{"formula": "C12H16Cl2AuN4O2", "sg": "P-1", "case": "+1.6% biaxial strain in the (001) plane", "xc": "rVV10", "volume [Å³/atom]": 10.2}
{"formula": "Ba2PtCu", "sg": "R3m", "xc": "PET-OMAD-S (machine-learned potential)", "volume [Å³/atom]": 35.8}
{"formula": "GaAl5Ag9", "sg": "R3, no. 146", "xc": "r²SCAN", "volume [Å³/atom]": 18.0}
{"formula": "LaFCl2", "sg": "P6_3/mmc, no. 194", "case": "biaxially strained by +0.8% in the (0001) plane", "xc": "SevenNet-l3i5+D3(BJ) (machine-learned potential)", "volume [Å³/atom]": 24.2}
{"formula": "Rb2I3BrF2", "sg": "I4mm, no. 107", "xc": "GGA-PBEsol", "volume [Å³/atom]": 33.5}
{"formula": "Ta2MoO8", "sg": "Cmmm", "xc": "PET-OMAD-S (machine-learned potential)", "volume [Å³/atom]": 13.7}
{"formula": "Pt2MnSe6", "sg": "C2/m, no. 12", "case": "AFM stacking of FM (010) layers", "xc": "rev-vdW-DF2", "volume [Å³/atom]": 22.0}
{"formula": "ReWS4", "sg": "P-6m2, no. 187", "xc": "r²SCAN+D3(BJ)", "volume [Å³/atom]": 18.0}
{"formula": "PbGaPt2Ca", "sg": "P4/nmm, no. 129", "case": "biaxially strained by -0.8% in the (001) plane", "xc": "r²SCAN", "volume [Å³/atom]": 21.0}
{"formula": "MgSiB4", "sg": "Pmmm", "xc": "GGA-PBEsol", "volume [Å³/atom]": 8.9}
{"formula": "ZnAu2Sc", "sg": "Fm-3m, no. 225", "xc": "GGA-PBEsol", "volume [Å³/atom]": 17.0}
{"formula": "ordered RhAsTe0.75Se0.25", "sg": "R3, no. 146", "xc": "MACE-MPA-0 (machine-learned potential)", "volume [Å³/atom]": 19.8}
{"formula": "Ag5Pd4", "sg": "Immm, no. 71", "case": "biaxially strained by +3% in the (100) plane", "xc": "r²SCAN", "volume [Å³/atom]": 16.7}
{"formula": "C3H20N4Se10", "sg": "Fmm2, no. 42", "xc": "r²SCAN+D3(BJ)", "volume [Å³/atom]": 15.4}
{"formula": "ordered Sn0.5Ge0.125Si0.375", "sg": "P3m1, no. 156", "case": "1 GPa", "xc": "GFN1-xTB (tight binding)", "volume [Å³/atom]": 26.5}
{"formula": "Nb4Mn2Rb2O13", "sg": "C2/m, no. 12", "xc": "PBE+U", "volume [Å³/atom]": 15.4}
{"formula": "RhFe", "sg": "I41/amd", "xc": "optPBE-vdW", "volume [Å³/atom]": 13.2, "expt.": "RhFe (Pm-3m): volume 13.41 Å³/atom (diffraction)"}
{"formula": "SnAlAu2Ba", "sg": "P4/nmm, no. 129", "xc": "GGA-PBEsol", "volume [Å³/atom]": 23.9}
{"formula": "δ-gallium(II) selenide", "sg": "P6_3mc, no. 186", "case": "uniaxially strained by -2.4% along [1-100]", "xc": "HSE06+D3", "volume [Å³/atom]": 24.8, "expt.": "unstrained GaSe (P63mc): volume 24.41 Å³/atom (diffraction)"}
{"formula": "LiSr2AuO4", "sg": "P4/mmm", "case": "-2% biaxial strain in the (001) plane", "xc": "HSE", "volume [Å³/atom]": 13.5}
{"formula": "UIn3", "sg": "Pm-3m", "xc": "MACE-MPA-0 (machine-learned potential)", "remark": "not the ground state", "volume [Å³/atom]": 25.1, "expt.": "volume 24.35 Å³/atom (diffraction)"}
{"formula": "Fe7Ni", "sg": "Pmmm", "case": "-0.75% biaxial strain in the (001) plane", "xc": "EAM (force field)", "volume [Å³/atom]": 11.3}
{"formula": "CdSnPb2Te4", "sg": "R3m, no. 160", "case": "ordered, space group R3m, 10% unlike pairs", "xc": "r²SCAN", "volume [Å³/atom]": 32.4}
{"formula": "Sn2FeMn", "sg": "P4/mmm, no. 123", "xc": "GGA-PBEsol", "remark": "not the ground state", "volume [Å³/atom]": 15.8}
{"formula": "CrLi2NaO4", "sg": "I-42m, no. 121", "case": "2.5 GPa", "xc": "GGA-PBEsol", "volume [Å³/atom]": 10.6}
{"formula": "Sc2IrCo", "sg": "I41/amd", "xc": "PET-OMat-S (machine-learned potential)", "volume [Å³/atom]": 16.1}
{"formula": "NdPd2Sn2", "sg": "I4/mmm", "xc": "GGA-PBEsol", "volume [Å³/atom]": 22.2}
{"formula": "reidite (zirconium orthosilicate)", "sg": "I4_1/a, no. 88", "case": "biaxially strained by +1.5% in the (110) plane", "xc": "HSE", "volume [Å³/atom]": 10.0, "expt.": "unstrained ZrSiO4 (I41/a): volume 10.09 Å³/atom (diffraction)"}
{"formula": "V2HfN2", "sg": "Immm, no. 71", "xc": "HSE", "volume [Å³/atom]": 11.4}
{"formula": "iron mononitride", "sg": "I4/mmm, no. 139", "xc": "GAM", "volume [Å³/atom]": 9.4, "expt.": "FeN (F-43m): volume 9.99 Å³/atom (diffraction)"}
{"formula": "C16H6S6", "sg": "C2/c, no. 15", "xc": "rVV10", "volume [Å³/atom]": 12.6, "expt.": "volume 12.73 Å³/atom (160 K, diffraction)"}
{"formula": "IrMn", "sg": "P4/mmm", "case": "+0.5% biaxial strain in the (001) plane", "xc": "GGA-PBEsol", "volume [Å³/atom]": 12.7, "expt.": "unstrained IrMn (P4/mmm): volume 13.53 Å³/atom (diffraction)"}